Computed values

Au$_2$Pd$_2$Ti in C2/m was studied in DFT (r2SCAN), where its absorption of a small sphere in water (400 to 700 nm) equals 8.4 μm²/μm³ and its absorption of a small sphere in water (700 to 1350 nm) equals 3.5 μm²/μm³.
Within hybrid DFT (HSE06), Bi$_2$Ge$_3$O$_9$ in P6$_3$/m is found to have a theoretical band gap of 4.53 eV.
Within r2SCAN+rVV10, C$_{14}$H$_{10}$CuN$_2$O$_8$ in P$\bar{1}$ is found to have a volume of 9.0 Å³/atom. When C14H10CuN2O8 (P-1) is measured, the volume is 9.48 Å³/atom (293 K, diffraction).
CsGeOS$_2$Tl in C2/m was studied in r2SCAN+rVV10, where its electron effective mass equals 0.77 m_e.